- M'-yttrium tantalate (P2/c), initial space group P2/c: GGA-PBEsol formation energy per atom -3.37 eV per atom; vs lab value: formation enthalpy -2067 kJ/mol, or -3.571 eV/atom (M' monoclinic, powder, 298 K, oxide melt solution calorimetry with literature oxide enthalpies)
- tetragonal Ca2AsH (P4/mmm): PET-OMAD-S (machine-learned potential) formation energy per atom -0.93 eV per atom
- trigonal Hf4Mo2BN (P-3m1): PET-OMat-S (machine-learned potential) formation energy per atom -0.38 eV per atom
- orthorhombic LiGdSiO4 (Pnma): PBE+U formation energy per atom -3.37 eV per atom
- tetragonal HfTiCN (P4/mmm): PET-OMAD-S (machine-learned potential) formation energy per atom -1.49 eV per atom
- monoclinic Si2Ge2C (Cm): PET-OMAD-S (machine-learned potential) formation energy per atom 0.28 eV per atom
- TaSiC2 (P63mc): PET-MAD-S 1.6 (machine-learned potential) formation energy per atom -0.05 eV per atom
- orthorhombic SnGe2Se2Te (Immm): GGA-PBE formation energy per atom -0.21 eV per atom
- cubic carbon dioxide (Fm-3m): LDA formation energy per atom 1.97 eV per atom
- tetragonal tungstic oxide (P-421m): LDA formation energy per atom -2.49 eV per atom; vs lab value: WO3 (monoclinic, P21/c): formation enthalpy -842.7 kJ/mol, or -2.184 eV/atom (298 K)
- monoclinic Sc5In2N7 (C2/m): PW91 (remark: doubtful: it includes the strain energy of another functional's geometry) formation energy per atom -1.55 eV per atom
- monoclinic ordered NiGe0.5Si0.5 (P21/m): GGA-PBE (remark: doubtful: it includes the strain energy of another functional's geometry) formation energy per atom -0.39 eV per atom
- monoclinic Ga7BAs8 (Pm): MACE-MPA-0 (machine-learned potential) formation energy per atom -0.24 eV per atom
- rhombohedral HoCr12B6 (R-3m): GGA-PBE formation energy per atom -0.14 eV per atom
- GaAlSb2 (F-43m): rSCAN (remark: doubtful: it includes the strain energy of another functional's geometry) formation energy per atom -0.25 eV per atom
- monoclinic InLiS (C2/m): MACE-MPA-0 (machine-learned potential) formation energy per atom -0.53 eV per atom
- hexagonal Y5Si3B (P63/mcm): PET-MAD-S 1.6 (machine-learned potential) formation energy per atom -0.65 eV per atom
- zirconium carbosulfide MAX phase: PET-OMAD-S (machine-learned potential) formation energy per atom -1.50 eV per atom
- In5AlN3As3 (Cm): GGA-PBE formation energy per atom -0.07 eV per atom
- monoclinic AlB3P4 (C2/m): PET-OMAD-S (machine-learned potential) (remark: doubtful: it includes the strain energy of another functional's geometry) formation energy per atom 0.05 eV per atom
- tetragonal W2Ge3C5 (I-4m2): GGA-PBEsol formation energy per atom 0.56 eV per atom
- tetragonal WNiCuAl (P4mm): WC (remark: doubtful: it includes the strain energy of another functional's geometry) formation energy per atom -0.13 eV per atom
- cubic Pb3SnO (Pm-3m): r²SCAN+rVV10 formation energy per atom -0.33 eV per atom
- monoclinic Sm3Co2In9 (C2/m): GGA-PBE formation energy per atom -0.24 eV per atom
- monoclinic PtNiGeSi (P21): GGA-PBE formation energy per atom -0.31 eV per atom
- tetragonal Hf2CTe2 (I4/mmm): r²SCAN+rVV10 (remark: doubtful: it includes the strain energy of another functional's geometry) formation energy per atom -0.65 eV per atom
- hexagonal TaW2Mo2C5 (P-6m2): PET-OMat-S (machine-learned potential) formation energy per atom -0.22 eV per atom
- rhombohedral SnCdSSe (R3m): GGA-PBE formation energy per atom -0.45 eV per atom
- monoclinic Au3Ag4In5 (Cm): GGA-PBEsol formation energy per atom -0.09 eV per atom
- hexagonal ReC2 (P63/mmc): PET-OMat-S (machine-learned potential) formation energy per atom 1.28 eV per atom
- orthorhombic NaSn2 (Fmmm): GGA-PBE formation energy per atom -0.10 eV per atom; vs lab value: NaSn2 (phase not stated): formation enthalpy -20 kcal/mol (298 K)
- HfZrN2 (P-6m2): optB88-vdW formation energy per atom -2.05 eV per atom